crystal	space group	system	theory	remark	result	lab value
orthorhombic Sr3MgO4	Pnnm	-	r²SCAN+U	-	density 4.68 g/cm³	-
hexagonal W3Ru3Cd	P-6m2	-	DFT (r2SCAN)	the magnetic order is undecided	net magnetic moment 0.1 μB per atom	-
monoclinic Nb2MoO7	P21/c	-	HSE06+D3	-	volume 11 Å³ per atom	-
monoclinic Ba2CuInS4	C2	-	DFT (r2SCAN)	-	formation energy -1.4 eV per atom	-
tetragonal TiTa2FeCoGeC3	P4mm	-	DFT (r2SCAN)	-	formation energy -0.5 eV per atom	-
hexagonal Ti3Fe3GaGe2(11-21) surface	P-62m	-	DFT (r2SCAN)	-	surface energy 1.9 J/m²	-
CsAgI2	C2/c	(111) surface	DFT (r2SCAN)	-	surface energy 0.1 J/m²	-
monoclinic GaSiO2(BO3)	P21/c	-	DFT (r2SCAN)	-	density 3.27 g/cm³; energy above competing phases 80 meV/atom; cohesive energy 6.01 eV/atom	-
tetragonal Ru3Si	I4/mmm	-	DFT (r2SCAN)	-	volume 13 Å³ per atom	-
triclinic Li5Ni6O9	P1	-	r²SCAN+U	-	formation energy -1.5 eV per atom	-
orthorhombic InTaF3	Cmcm	-	DFT (r2SCAN)	the magnetic order is undecided	net magnetic moment 0.1 μB per atom	-
MnFe8	I4/mmm	-	DFT (r2SCAN)	-	volume 12 Å³ per atom	-
orthorhombic CoPd2ZrO6	Pmc21	-	r²SCAN+U	-	volume 12 Å³ per atom	-
rhombohedral ThC (thorium(IV) carbide)	R3m	-	DFT (r2SCAN)	-	volume 19 Å³ per atom	ThC (Fm-3m): volume = 24.46 Å³/atom (diffraction)
monoclinic Ca2SnS4	P21/m	-	DFT (r2SCAN)	-	formation energy -1.4 eV per atom	-
rhombohedral MnRu4AlB2	R-3m	-	DFT (r2SCAN)	-	formation energy -0.2 eV per atom	-